When ZnMgO2 (#156) is calculated with DFT-PBEsol, the low-frequency dielectric constant is 8.

When rock-salt AgCl is calculated with DFT (LDA), the low-frequency dielectric constant is 11. Measurements on it find a static permittivity of 12.3 (cerargyrite).

When α-GaLiO2 (+2.4% strain along the [11-20] axis, no transverse cell relaxation) is calculated with DFT-PBEsol, the low-frequency dielectric constant is 18. As measured, unstrained GaLiO2 (Pna21) has a static permittivity of 8.5 (for longitudinal-wave transducer element).

When CdAs2O6 (P-31m) (-0.75% biaxial strain in the (0001) plane) is calculated with DFT-PBEsol, the low-frequency dielectric constant is 11.

We ran DFT-PBE on AlGaP2 (#156) (ε_[11-20] = +0.75%, uniaxial) and found that its low-frequency dielectric constant is 12.

We ran DFT-r2SCAN on ThCN (#12) (biaxially strained by +2% in the (100) plane) and found that its low-frequency dielectric constant is 20.

We ran DFT-PBEsol on InGaAlP3 (P3m1) (remark: doubtful) and found that its low-frequency dielectric constant is 12.

When HAlO2 (Pa-3) (started as Pa-3) is calculated with DFT-PBEsol (remark: doubtful), the low-frequency dielectric constant is 30.

We ran DFT (LDA) on BaS (#194) (initial structure: NiAs type) and found that its low-frequency dielectric constant is 15. In the lab, BaS (Fm-3m) shows a static permittivity of 11.3.

When AlBN2 (#156) (biaxially strained by -4.5% in the (0001) plane, cell otherwise fixed) is calculated with DFT-PBEsol, the low-frequency dielectric constant is 9.

We ran DFT-PBEsol on Ti2ThO6 (#12) and found that its low-frequency dielectric constant is 31.

We ran DFT-PBE on Zn3S2Se (#156) (biaxially strained by +2.4% in the (11-20) plane) (remark: doubtful) and found that its low-frequency dielectric constant is 11.

When GaAl3P4 (#215) (ε_[001] = +1.5%, uniaxial) is calculated with DFT-PBEsol, the low-frequency dielectric constant is 11.

We ran DFT-PBE on HfSiC2 (P3m1) (-0.5% biaxial strain in the (11-20) plane) (remark: doubtful) and found that its low-frequency dielectric constant is 19.

We ran DFT-PBEsol on ferroelectric NbLiO3 (ε_[0001] = +0.8%, uniaxial) and found that its low-frequency dielectric constant is 38. Experiment gives unstrained NbLiO3 (R3c) a static permittivity of 28 (single crystal, along polar axis).

We ran DFT-PBE on InAl2PAs2 (Imm2) (remark: doubtful) and found that its low-frequency dielectric constant is 13.

We ran DFT-PBEsol on rhombohedral AlF3 (biaxially strained by +3% in the (0001) plane, cell otherwise fixed) and found that its low-frequency dielectric constant is 5. Experiment gives unstrained AlF3 (R-3c) a static permittivity of 6.

We ran DFT (LDA) on NaI (Fm-3m) and found that its low-frequency dielectric constant is 7. As measured, it has a static permittivity of 7.28 (293 K).

We ran DFT-PBEsol on wurtzite AlN (#186) (5 GPa) and found that its low-frequency dielectric constant is 8. In experiments on AlN (hexagonal, P63mc) at ambient pressure, the static permittivity is 9.1.

We ran r2SCAN+D4 on 4H-ZnS (#186) (+4.5% [11-20]/[1-100] shear strain) and found that its low-frequency dielectric constant is 8. Measurements on unstrained ZnS (phase not stated) find a static permittivity of 8.32 (298 K, eps11, clamped, at 10 kHz).

When AlGaSc2O6 (#187) is calculated with DFT-PBEsol, the low-frequency dielectric constant is 22.

When Zn2MgO3 (#146) is calculated with DFT-PBEsol, the low-frequency dielectric constant is 8.

When Mg4Se3S (#221) (+3.6% [001]/[110] shear strain) is calculated with DFT-PBE, the low-frequency dielectric constant is 23.

When AgHF2 (#166) is calculated with DFT-PBEsol, the low-frequency dielectric constant is 7.

We ran DFT-PBEsol on LiInO2 (I41/amd) (at 20 GPa) and found that its low-frequency dielectric constant is 14.

When GeSiO4 (#20) (ε_[001] = +1%, uniaxial) is calculated with DFT-PBEsol, the low-frequency dielectric constant is 5.

We ran DFT-PBEsol on periclase (MgO) (ε_[111] = +1%, uniaxial) and found that its low-frequency dielectric constant is 10. As measured, unstrained MgO (periclase, Fm-3m) has a static permittivity of 9.65 (at 1 MHz).

When Ruddlesden-Popper SnBa2O4 (#139) (biaxially strained by +3% in the (110) plane) is calculated with DFT-PBEsol, the low-frequency dielectric constant is 24.

When Al4PAs3 (#25) is calculated with DFT-PBEsol (remark: doubtful), the low-frequency dielectric constant is 11.

When anatase TiO2 (#141) is calculated with r2SCAN+D3(BJ), the low-frequency dielectric constant is 45. As measured, it has a static permittivity of 31 (anatase).

When HgCdBr4 (#12) (in the CdHgCl4 lattice) is calculated with PBE+D3(BJ), the low-frequency dielectric constant is 10.

We ran PBE+D3(BJ) on W3S5Se (#8) (biaxially strained by +1% in the (001) plane) (remark: doubtful) and found that its low-frequency dielectric constant is 12.